Computed values

cubic CaZnAgIn [F$\bar{4}$3m] by r²SCAN+SOC → cell volume per atom 20.8 Å^3/atom
Sc2ZrN3 [Immm], -1% uniaxial strain along [010] by LAK → DOS within ~0.2 eV of E$_F$ 0.184 states/eV per atom
KF [Fm-3m] by PBEsol+D3(BJ) → cell volume per atom 17.9 Å^3/atom [lab value: volume = 19.11 Å³/atom (diffraction)]
orthorhombic ordered Ge$_{0.25}$Si$_{0.75}$ [Pmma], under uniaxial strain of +2% in the [100] direction by GLLB-SC → computed band gap 0.64 eV